DFT results

r²SCAN predicts that Ge7SeTe6 [R3, #146] (biaxial ε∥ = -1.2%, (0001) plane) has a lattice constant a of 10.84 Å, a lattice constant c of 11.23 Å, a density of 5.897 g/cm³, a mean distance to the nearest neighbour of 2.726 Å, a shortest distance from Se to its first shell of neighbours of 2.604 Å and a longest distance from Se to its first shell of neighbours of 2.604 Å.
GGA-PBE gives PbS2Zn [R-3m, #166] (under 2 GPa) a lattice constant a of 3.853 Å, a lattice constant c of 19.41 Å, a density of 6.723 g/cm³, a mean distance to the nearest neighbour of 2.675 Å, a shortest distance from Zn to its first shell of neighbours of 2.590 Å and a longest distance from Zn to its first shell of neighbours of 2.590 Å.
GGA-PBEsol gives BaPdO2 [P4/mmm] a lattice constant a of 4.080 Å, a lattice constant c of 3.773 Å, a density of 7.291 g/cm³ and a mean distance to the nearest neighbour of 2.224 Å.
GGA-PBEsol gives Bi2Co3In2Pd3 [Pmm2, #25] (biaxial ε∥ = +1%, (010) plane) a lattice constant a of 4.432 Å, a lattice constant b of 5.271 Å, a lattice constant c of 7.684 Å, a density of 10.58 g/cm³, a mean distance to the nearest neighbour of 2.533 Å and a shortest distance from Co to its first shell of neighbours of 2.427 Å.
GGA-PBE gives CaMnPb2 [I-4m2, #119] (biaxial ε∥ = +2%, (001) plane) a lattice constant a of 4.643 Å, a density of 7.749 g/cm³, a mean distance to the nearest neighbour of 3.087 Å, a shortest distance from Pb to its first shell of neighbours of 2.862 Å, a longest distance from Pb to its first shell of neighbours of 3.534 Å and a strain normal to the (001) plane of -2.918 %.
GGA-PBEsol gives AlGaNiRu [P4mm, #99] (biaxial ε∥ = -2%, (001) plane) a lattice constant a of 2.927 Å, a lattice constant c of 5.762 Å, a density of 8.629 g/cm³, a mean distance to the nearest neighbour of 2.509 Å, a shortest distance from Ni to its first shell of neighbours of 2.495 Å and a longest distance from Ni to its first shell of neighbours of 2.927 Å.
GGA-PBE gives a 2D sheet of MoNbS3Se (-0.75% uniaxial strain along the shortest lattice vector) a lattice constant a of 3.288 Å, a lattice constant b of 5.749 Å, a mean distance to the nearest neighbour of 2.450 Å, a height between the outermost atoms of 3.275 Å, a shortest distance from Nb to its first shell of neighbours of 2.456 Å and a longest distance from Nb to its first shell of neighbours of 2.622 Å.
As measured, SnSe (orthorhombic Pnma layered) has a = 11.48, b = 4.15, c = 4.43 Å (ceramic, 300 K, Pnma setting, XRD, on the paper's own axes). As measured, unstrained SnSe (orthorhombic distorted rock salt, Pnma) has a density of 6.18 g/cm³ (300 K). rev-vdW-DF2 gives alpha-SnSe [Pnma] (-2.4% biaxial strain in the (100) plane) a lattice constant a of 11.82 Å, a lattice constant b of 4.097 Å, a lattice constant c of 4.355 Å, a density of 6.227 g/cm³, a mean distance to the nearest neighbour of 2.788 Å and a shortest distance from Sn to its first shell of neighbours of 2.788 Å.